Crystal & Space group & Functional & Calculated band-gap energy [eV] & experiment \\
\hline
Y2VO5 & Pnma & DFT-HSE06 & 3.37 & - \\
Ag$_{2}$CdZn$_{3}$Ga$_{2}$S$_{8}$ & P1 & DFT-HSE06 & 2.66 & - \\
monoclinic FeNbO4 & P2/c & DFT-HSE06 & 3.59 & optical gap 2.04 eV (monoclinic, powder, diffuse reflectance) \\
Zr3N4 & Pnma & DFT-HSE06 & 0.65 & band gap 1.8 eV (optical absorption) \\